First-principles data

At the PBE level, the calcium zirconium iron oxide Ca2ZrFeO6 (space group Fm-3m) shows a calculated band gap of 0.00 eV. According to r2SCAN, FeSeO4 (space group Cmcm) (remark: not the ground state) has a magnetic moment of 0.67 μB per atom. According to r2SCAN, Ba2BiVO6 (space group Pm) has a magnetic moment of 0.06 μB per atom. According to PBEsol, the cesium copper scandium chloride Cs2CuScCl6 (space group P-3m1) ((11-20) plane strained biaxially by -1.5%, remaining dimensions unchanged) has an energy relative to the unstrained cell of 2.603 meV/atom and a mean in-plane stress, positive in tension of -0.805 GPa. At the MACE-MPA-0 (machine-learned potential) level, MnFe2Pd3Ni6 intermetallic (space group Pm) (-0.75% axial strain in the [001] direction) shows an energy relative to the unstrained cell of 0.421 meV/atom and a uniaxial stress, positive in tension of -1.434 GPa. At the LDA+U level, the molybdenum niobium titanium oxide MoNbTi2O8 (space group C2/m) (under 2 GPa) shows a density of states within about 0.4 eV of the Fermi level of 0.228 states/eV per atom, a spin polarisation near the Fermi level of 19.18 % and a largest spin moment on one atom of 1.846 μB. At the PET-OMat-S+D3(BJ) (machine-learned potential) level, the indium gallium phosphide In2GaP3 (space group Cmc2_1) shows a volume of 23.6 Å³ per atom. At the SevenNet-0 (machine-learned potential) level, α-LiAlO2 ((0001) biaxial strain, ε = -1%) (remark: without LO-TO splitting) shows a highest zone-center phonon of 680 cm⁻¹. At the PBEsol level, the yttrium scandium aluminum nitride YSc2AlN4 (space group P2/m) shows an elastic Debye temperature of 786.6 K. At the PW91 level, a nanosheet of cobalt chloride CoCl2 (uniaxial strain εxx = -0.75%, x ∥ shortest lattice vector) shows an ionization energy of 6.27 eV. According to PBEsol, the tin silicide Sn2Si (space group P3m1) has a volume of 29.4 Å³ per atom. According to HSE06, the scandium aluminum nitride Sc3AlN4 (space group Pm) has a calculated band gap of 2.16 eV. At the MACE-MPA-0+D3(BJ) (machine-learned potential) level, KBiZr2O6 (space group P4/mmm) shows a formation energy of -2.69 eV per atom. According to PBE, Mn4Te3Se (space group Pm-3m) (remark: not the ground state) has a calculated band gap of 0.00 eV. According to PBE+U, the lithium vanadium oxide LiV7O12 (space group C2/m) has a volume of 10.6 Å³ per atom. At the PBEsol level, Ga3AlO6 (space group Cm) (+2.4% uniaxial strain along [100]) shows an electron effective mass of 0.27 electron masses. According to PBEsol, L10 NiMn (space group P4/mmm) has a volume of 12.0 Å³ per atom. Measurements on it find a volume of 11.89 Å³/atom (diffraction). At the rev-vdW-DF2 level, TiSSe (space group P3m1) shows a density of states at the Fermi level of 0.235 states/eV per atom, a mean Fermi velocity of 3.279 10⁵ m/s, a shear modulus (Hill average) of 25.94 GPa, a Young's modulus (Hill average) of 63.30 GPa, an elastic constant C11 of 120.9 GPa and an elastic constant C12 of 27.20 GPa. According to PBEsol, Sr2HfSnO6 (space group I4/m) has a calculated band gap of 4.16 eV. According to PBE, Ba2HfTaO6 (space group P4/mmm) (-3.6% uniaxial strain along [001]) (remark: doubtful: the k-mesh, or the interpolation on it, may be too coarse) has a density of states within about 0.2 eV of the Fermi level of 0.194 states/eV per atom. At the PBE level, the tin strontium titanium oxide SnSrTi2O6 (space group P4mm) shows an electron effective mass of 0.91 electron masses. According to MEAM (force field), Ni3Cu4 intermetallic (space group C2/m) (+1.5% [010] uniaxial strain, lateral dimensions fixed) has an energy relative to the unstrained cell of 2.090 meV/atom and a uniaxial stress, positive in tension of 3.803 GPa. According to LDA, Bi2Rh2O7 pyrochlore has a density of states within about 0.4 eV of the Fermi level of 0.377 states/eV per atom. At the optB88-vdW level, Ca2WMoO8 (space group C2) (-3.6% uniaxial strain along [010], other dimensions held) shows a hole mass (harmonic mean over directions) of 3.211 m_e.